First-principles data

According to HSE06+BSE, KNa₃S₂ [P-4m2] has a binding energy of the lowest zero-momentum exciton of 0.570 eV, an E_X (lowest bright state) of 2.850 eV and an index of refraction at 589 nm (excitons included) of 2.266.
At the HSE06+BSE level, K₂BaMo₂O₈ [R-3m] (+2% uniaxial deformation along [1-100]) shows a binding energy of the lowest zero-momentum exciton of 2.636 eV, an E_X (lowest bright state) of 3.704 eV and an index of refraction at 589 nm (excitons included) of 1.838.
At the HSE06+BSE level, Mg₂H₂O₃ [P-3m1] (uniaxial strain ∥ [11-20]: -3%, transverse dimensions constant) shows a binding energy of the lowest zero-momentum exciton of 0.624 eV, an E_X (lowest bright state) of 5.342 eV and an index of refraction at 589 nm (excitons included) of 1.704.
At the HSE06+BSE level, KHBr₂ [C2/c] shows a binding energy of the lowest zero-momentum exciton of 1.211 eV, an E_X (lowest bright state) of 4.764 eV and an index of refraction at 589 nm (excitons included) of 1.856.
At the HSE06+BSE level, Ba2LaSbO6 [Fm-3m] (remark: doubtful) shows a binding energy of the lowest zero-momentum exciton of 0.811 eV and an index of refraction at 589 nm (excitons included) of 2.071.
According to HSE06+BSE, sodium dititanate (Na₂Ti₂O₅) [C2/m] has a binding energy of the lowest zero-momentum exciton of 1.523 eV, an E_X (lowest bright state) of 3.877 eV and an index of refraction at 589 nm (excitons included) of 1.956.
According to HSE06+BSE, YOI [Pmmn] has a binding energy of the lowest zero-momentum exciton of 0.866 eV, an E_X (lowest bright state) of 3.909 eV and an index of refraction at 589 nm (excitons included) of 2.184.
At the HSE06+BSE level, AlSCl [P3m1] shows a binding energy of the lowest zero-momentum exciton of 0.710 eV and an index of refraction at 589 nm (excitons included) of 2.082.
According to HSE06+BSE, K2NaNbO8 [I-42m] has a binding energy of the lowest zero-momentum exciton of 2.809 eV and an E_X (lowest bright state) of 3.295 eV.
In experiments on unstrained Li2O (cubic, Fm-3m), the refractive index is 1.644 (at 589 nm, 298 K). At the HSE06+BSE level, Li2O [Fm-3m] (-3% biaxial strain in the (110) plane) shows a binding energy of the lowest zero-momentum exciton of 0.990 eV, an E_X (lowest bright state) of 6.428 eV and an index of refraction at 589 nm (excitons included) of 1.817.
According to HSE06+BSE, RbCuCl₂ [C2/m] has a binding energy of the lowest zero-momentum exciton of 2.658 eV and an E_X (lowest bright state) of 3.680 eV.
According to G0W0+BSE, NaAgF₆ [R-3] (+1% uniaxial deformation along [1-100]) has a binding energy of the lowest zero-momentum exciton of 3.804 eV.
According to HSE06+BSE, Mg5ZnO6 [P-6m2] has a binding energy of the lowest zero-momentum exciton of 0.797 eV, an E_X (lowest bright state) of 3.814 eV and an index of refraction at 589 nm (excitons included) of 1.773.
According to HSE06+BSE, Na₅BiF₈ [C2/m] (using the Ag₅BiF₈ cell parameters) has a binding energy of the lowest zero-momentum exciton of 2.445 eV, an E_X (lowest bright state) of 3.696 eV and an index of refraction at 589 nm (excitons included) of 1.552.
At the HSE06+BSE level, aluminum niobate (AlNbO₄) [Pnc2] shows a binding energy of the lowest zero-momentum exciton of 0.879 eV, an E_X (lowest bright state) of 3.993 eV and an index of refraction at 589 nm (excitons included) of 2.300.
According to HSE06+BSE, Ba2LaNbO6 [R-3] (-0.8% biaxial strain in the (0001) plane) (remark: doubtful) has a binding energy of the lowest zero-momentum exciton of 0.672 eV, an E_X (lowest bright state) of 4.305 eV and an index of refraction at 589 nm (excitons included) of 2.234.
According to HSE06+BSE, zircon-type yttrium arsenate [I4₁/amd] has a binding energy of the lowest zero-momentum exciton of 0.828 eV and an index of refraction at 589 nm (excitons included) of 1.914.
At the HSE06+BSE level, RbZnSbI6 [P312] shows a binding energy of the lowest zero-momentum exciton of 0.659 eV and an E_X (lowest bright state) of 2.408 eV.
According to HSE06+BSE, lithium hexafluorotitanate (Li₂TiF₆) [P-31m] (shear strain of +1.12% between the [0001] and [1-100] directions) has a binding energy of the lowest zero-momentum exciton of 3.316 eV, an E_X (lowest bright state) of 4.792 eV and an index of refraction at 589 nm (excitons included) of 1.666.
According to HSE06+BSE, scheelite-type BaMoO4 [I41/a] has a binding energy of the lowest zero-momentum exciton of 2.029 eV, an E_X (lowest bright state) of 3.871 eV and an index of refraction at 589 nm (excitons included) of 1.950.
At the G0W0+BSE level, K₄H₂ClBr [P2/m] (P = 2 GPa) shows a binding energy of the lowest zero-momentum exciton of 1.115 eV, an E_X (lowest bright state) of 5.726 eV and an index of refraction at 589 nm (excitons included) of 1.683.
According to HSE06+BSE, SrBi₂SnO₆ [R3] (P = 4 GPa) has a binding energy of the lowest zero-momentum exciton of 0.488 eV, an E_X (lowest bright state) of 3.627 eV and an index of refraction at 589 nm (excitons included) of 2.531.
According to HSE06+BSE, lithium peroxide (LiO) [P4₂/mnm] (-3% (001) biaxial strain) has a binding energy of the lowest zero-momentum exciton of 3.831 eV and an E_X (lowest bright state) of 4.949 eV.
As measured, TiO2 (I41/amd) has an exciton binding of 0.18 eV (for the direct exciton, relative to the direct gap, at 20 K, by photoemission and ellipsometry, on an n-doped single crystal). As measured, unstrained TiO2 (anatase, I41/amd) has a refractive index of 2.52. At the HSE06+BSE level, anatase titanium dioxide [I4₁/amd] (+1% uniaxial deformation along [110]) shows a binding energy of the lowest zero-momentum exciton of 0.360 eV, an E_X (lowest bright state) of 3.575 eV and an index of refraction at 589 nm (excitons included) of 2.582.
At the HSE06+BSE level, TiW₂O₈ [P-3m1] (using the HfW₂O₈ cell parameters) shows a binding energy of the lowest zero-momentum exciton of 0.999 eV, an E_X (lowest bright state) of 3.237 eV and an index of refraction at 589 nm (excitons included) of 2.239.
At the HSE06+BSE level, KNa2TlCl4 [P2/m] shows a binding energy of the lowest zero-momentum exciton of 1.000 eV, an E_X (lowest bright state) of 3.882 eV and an index of refraction at 589 nm (excitons included) of 1.980.
At the HSE06+BSE level, Hf₃TiO₈ [C2/m] (-2.4% biaxial strain parallel to (001), zero out-of-plane strain) shows a binding energy of the lowest zero-momentum exciton of 0.502 eV and an index of refraction at 589 nm (excitons included) of 2.297.
At the HSE06+BSE level, LuNbO4 [Cmc21] (remark: doubtful) shows a binding energy of the lowest zero-momentum exciton of 0.435 eV, an E_X (lowest bright state) of 4.306 eV and an index of refraction at 589 nm (excitons included) of 2.273.
At the HSE06+BSE level, MgB₂GeO₆ [R-3] (+1.5% (11-20) biaxial strain) shows a binding energy of the lowest zero-momentum exciton of 0.797 eV, an E_X (lowest bright state) of 5.732 eV and an index of refraction at 589 nm (excitons included) of 1.841.
In experiments on LiNbO3 (R3c), the refractive index is 2.2 (average index). According to G0W0+BSE, ilmenite-type LiNbO3 [R-3] has a binding energy of the lowest zero-momentum exciton of 1.190 eV, an E_X (lowest bright state) of 4.771 eV and an index of refraction at 589 nm (excitons included) of 2.113.
At the HSE06+BSE level, Cs2B2ZrO6 [R-3m] shows a binding energy of the lowest zero-momentum exciton of 1.002 eV and an index of refraction at 589 nm (excitons included) of 1.855.
At the HSE06+BSE level, NaAuF2 [P63/mmc] shows a binding energy of the lowest zero-momentum exciton of 0.671 eV.